DFT results

[r2SCAN meta-GGA] In3AsP2 in Cc, No. 9: enthalpy of formation = -0.38 eV/atom
[SCAN] PdSeS in Pca21 (remark: doubtful: it includes the strain energy of another functional's geometry): enthalpy of formation = -0.33 eV/atom
[optB88-vdW] ordered GeSe1.5S0.5 in P1, No. 1 (remark: doubtful: it includes the strain energy of another functional's geometry): enthalpy of formation = -0.23 eV/atom
[DFT (PBE)] CdPbO2 in P21/m, No. 11 (remark: doubtful: it includes the strain energy of another functional's geometry): enthalpy of formation = -0.94 eV/atom
[DFT (PBE)] NaPd2O3 in R-3m, No. 166: enthalpy of formation = -0.74 eV/atom
[DFT-LDA] Sc4Sb3AsSe8Te4 in R3m: enthalpy of formation = -0.82 eV/atom
[DFT (PBE)] YGa2N3 in Cmc21, No. 36 (remark: doubtful: it includes the strain energy of another functional's geometry): enthalpy of formation = -0.71 eV/atom
[WC] ordered BaMo0.5W0.5O4 in I-4, No. 82 (remark: doubtful: it includes the strain energy of another functional's geometry): enthalpy of formation = -2.62 eV/atom
[PBE+D3(BJ)] BiSb3STe5 in Cm, No. 8, atomically thin sheet, 1-layer: enthalpy of formation = 0.07 eV/atom
[WC] ordered Hf0.25Ti0.75O2 in Cmmm, No. 65: enthalpy of formation = -3.39 eV/atom
[DFT-LDA] ordered Mg0.2Zn0.8O in Imm2, No. 44 (remark: doubtful: it includes the strain energy of another functional's geometry): enthalpy of formation = -1.85 eV/atom
[DFT (PBEsol)] Zn3SSe2 in R3: enthalpy of formation = -0.70 eV/atom
[DFT (PBEsol)] Heusler LaCu2In: enthalpy of formation = -0.26 eV/atom
[DFT (PBE)] ordered Sn0.5Ge0.25Si0.25 in P3m1, No. 156: enthalpy of formation = 0.19 eV/atom
[r2SCAN meta-GGA] Ta3Nb3CN5 in Pm, No. 6: enthalpy of formation = -1.23 eV/atom
[PET-OMat-S (machine-learned potential)] ordered GeS0.25Se0.25Te0.5 in Pm, No. 6, atomically thin sheet, 1-layer (remark: doubtful: it includes the strain energy of another functional's geometry): enthalpy of formation = -0.12 eV/atom
[DFT (PBEsol)] InAlSe2, sheet: enthalpy of formation = -0.50 eV/atom
[DFT (PBE)] BaSi in Cmcm, No. 63 (remark: doubtful: it includes the strain energy of another functional's geometry): enthalpy of formation = -0.42 eV/atom [observed: formation enthalpy -100 kJ/mol, or -0.519 eV per atom (give or take 0.03, by Knudsen effusion)]
[SevenNet-l3i5 (machine-learned potential)] In3AlO6 in R3: enthalpy of formation = -1.88 eV/atom
[r2SCAN meta-GGA] ThGe2 in I41/amd, No. 141: enthalpy of formation = -0.56 eV/atom
[DFT (PBEsol)] SnGeSi4O12 in C2, No. 5: enthalpy of formation = -2.42 eV/atom
[DFT (PBE)] Ca2ScVO6 in I4/m, No. 87: enthalpy of formation = -2.93 eV/atom
[DFT (PBEsol)] HfZnGa in P-62m: enthalpy of formation = -0.32 eV/atom
[PBE+D3(BJ)] 3R-MoS2 in R3m, sheet, 1 layer: enthalpy of formation = -0.91 eV/atom
[DFT-LDA] Mn3S2Se in Immm, No. 71 (remark: doubtful): enthalpy of formation = -0.29 eV/atom
[DFT (PBEsol)] Y2Pd2Pb in P4/mbm, No. 127: enthalpy of formation = -0.87 eV/atom
[PET-MAD-S 1.6 (machine-learned potential)] Ag4SeTe in Pc (remark: doubtful): enthalpy of formation = -0.10 eV/atom
[DFT (PBEsol)] TiNbGe2Si2 in C2, No. 5: enthalpy of formation = -0.55 eV/atom
[DFT (PBEsol)] BaZrO3 in I4/mcm (remark: doubtful: it includes the strain energy of another functional's geometry): enthalpy of formation = -3.42 eV/atom [observed: BaZrO3 (Pm-3m): formation enthalpy -423.2 kcal/mol (298 K)]
[revTPSS] ordered Sn0.5Ge0.5O2 in Cmmm, No. 65 (remark: doubtful: it includes the strain energy of another functional's geometry): enthalpy of formation = -1.70 eV/atom
[DFT (PBE)] LaCeB4C4 in P4/m, No. 83 (remark: doubtful: the cells may be in different spin or electronic states, so their differences needn't come from the stated change): enthalpy of formation = -0.48 eV/atom
[DFT (PBE)] body-centered tetragonal ZnO: enthalpy of formation = -1.41 eV/atom [observed: ZnO (zincite, P63mc): formation enthalpy -348.28 kJ/mol, or -1.8048 eV/atom (298 K)]